First-principles data

compound & symmetry & system & functional & remark & result & experimental value \\
\hline
InGa$_{2}$N$_{3}$ & R3 & (0001)-plane biaxial strain: -2.4% & GFN1-xTB (tight binding) & - & volume 13.8 Å³ per atom & - \\
CdTiO$_{2}$Cl$_{2}$ & Pmm2 & - & MACE-MPA-0+D3(BJ) (machine-learned potential) & - & volume 18.5 Å³ per atom & - \\
GeSnC$_{2}$ & R3m & - & PBE & - & density of states within about 0.2 eV of the Fermi level 0.062 states/eV per atom & - \\
ScNi$_{5}$ & P6/mmm & - & PBE & - & formation energy -0.29 eV per atom & - \\
SiGe & Pmm2 & (001)-plane biaxial strain: +1.6% & GFN1-xTB (tight binding) & - & energy relative to the unstrained cell 4.082 meV/atom; mean in-plane stress, positive in tension 1.727 GPa & - \\
MnZnO2 & I41/amd & - & PBEsol & - & density of states within about 0.2 eV of the Fermi level 0.091 states/eV per atom; spin polarisation near the Fermi level 37.93 %; largest spin moment on one atom 4.503 μB & - \\
NbWReS$_{6}$ & - & isolated sheet, uniaxial strain ε$_{yy}$ = -1%, y in-plane and ⊥ shortest lattice vector & HSE06@PBE & doubtful: the step to a band edge, which was taken from another method's bands, may not hold here & calculated band gap 1.89 eV & - \\
Mg$_{6}$ZnO$_{7}$ & C2/m & (100)-plane biaxial strain: +1%, cell clamped out of plane & SevenNet-l3i5 (machine-learned potential) & - & energy relative to the unstrained cell 2.141 meV/atom; mean in-plane stress, positive in tension 3.489 GPa & - \\
HgCuAl2O4 & P-6m2 & - & SevenNet-l3i5 (machine-learned potential) & - & lowest optical phonon at the zone centre (negative if imaginary) 30.52 cm⁻¹ & - \\
Hf$_{2}$Zr$_{2}$CN$_{3}$ & R$\bar{3}$m & (0001)-plane biaxial strain: -1.5% & PBE & - & strain normal to the (0001) plane 1.107 % & - \\
zinc-blende GeC & F-43m & - & LDA & - & hole mass (harmonic mean over directions) 0.348 m_e & - \\
TaVMo$_{2}$Se$_{8}$ & - & isolated sheet & PBE & - & density of states within about 0.2 eV of the Fermi level 0.615 states/eV per atom; spin polarisation near the Fermi level -3.08 %; largest spin moment on one atom 0.377 μB & - \\
Cd & Fm$\bar{3}$m & - & PET-OMat-S (machine-learned potential) & - & volume 22.7 Å³ per atom & Cd (P63/mmc): volume = 21.59 Å³/atom (diffraction) \\
In$_{2}$PSb & P$\bar{4}$m2 & - & PET-OMat-S (machine-learned potential) & - & lowest optical phonon at the zone centre (negative if imaginary) 51.24 cm⁻¹ & - \\
Ag$_{2}$TaNbO$_{6}$ & R$\bar{3}$ & - & r2SCAN & - & hole mass (harmonic mean over directions) 1.773 m_e & - \\
TiO$_{2}$(B) & C2/m & under 4 GPa & r2SCAN & - & calculated smallest direct gap 3.468 eV & TiO2 (anatase, I41/amd) at ambient pressure: smallest direct gap = 3.98 eV (experiment quoted from earlier work) \\
TiWN$_{2}$ & P$\bar{6}$m2 & - & PBE & - & density 10.75 g/cm³; mean distance to the nearest neighbour 2.159 Å; lattice constant a 2.870 Å; lattice constant c 5.623 Å; mean distance from the Ti site to its 6 nearest neighbours 2.201 Å & - \\
Li$_{2}$GaAlO$_{4}$ & C2/m & (001)-plane biaxial strain: -1% & PBE & - & electron effective mass 0.47 electron masses & - \\
SiO$_{2}$ & C2 & - & revPBE+D3(BJ) & - & electron effective mass 1.78 electron masses & SiO2 (amorphous): electron mass = 0.5 m_e (film, tunnelling effective mass, thermally grown thin oxide, Fowler-Nordheim tunnelling) \\
CdSnO$_{2}$ & Pm & using the MgSnO$_{2}$ cell parameters & PBE & - & density of states within about 0.4 eV of the Fermi level 0.071 states/eV per atom & - \\
SrPbTi2O6 & Imm2 & +3% uniaxial strain along [001], other dimensions held & PBE & doubtful & hole mass (harmonic mean over directions) 1.265 m_e & - \\
TiIrSi$_{2}$ & Pmn2$_{1}$ & - & r2SCAN & - & density of states within about 0.2 eV of the Fermi level 0.481 states/eV per atom & - \\
ZnGeN$_{2}$ & R3m & - & LDA & doubtful: it includes the strain energy of another functional's geometry & formation energy -0.30 eV per atom & - \\
CuAuSn & I4/mmm & - & PET-OMat-S (machine-learned potential) & - & formation energy -0.11 eV per atom & - \\
hcp Tl & - & - & LAK & - & density of states within about 0.2 eV of the Fermi level 0.558 states/eV per atom & - \\
Ti$_{2}$CGe MAX phase & - & uniaxially strained by +3% along [0001] & r2SCAN & - & energy relative to the unstrained cell 9.206 meV/atom; uniaxial stress, positive in tension 7.384 GPa & - \\
CeCuZn & Imm2 & - & PBE & doubtful & largest spin moment on one atom 0.555 μB & - \\
Ba$_{2}$Bi$_{2}$O$_{5}$ & P2$_{1}$/c & (001)-plane biaxial strain: -1.2% & PBE & - & volume 19.5 Å³ per atom & - \\
BaPd$_{2}$P$_{2}$ & P4/mmm & - & vdW-DF-C09 & - & volume 19.9 Å³ per atom & - \\
GaAl$_{4}$ & I4/mmm & - & PBE & - & volume 16.8 Å³ per atom & - \\
Ba$_{2}$HfReO$_{6}$ & P4/mmm & - & SCAN & - & volume 13.7 Å³ per atom & - \\
CePd2Ga2 & #129 & +1.5% biaxial (110) strain at constant perpendicular cell length & PBEsol & - & magnetic moment 0.15 μB per atom & - \\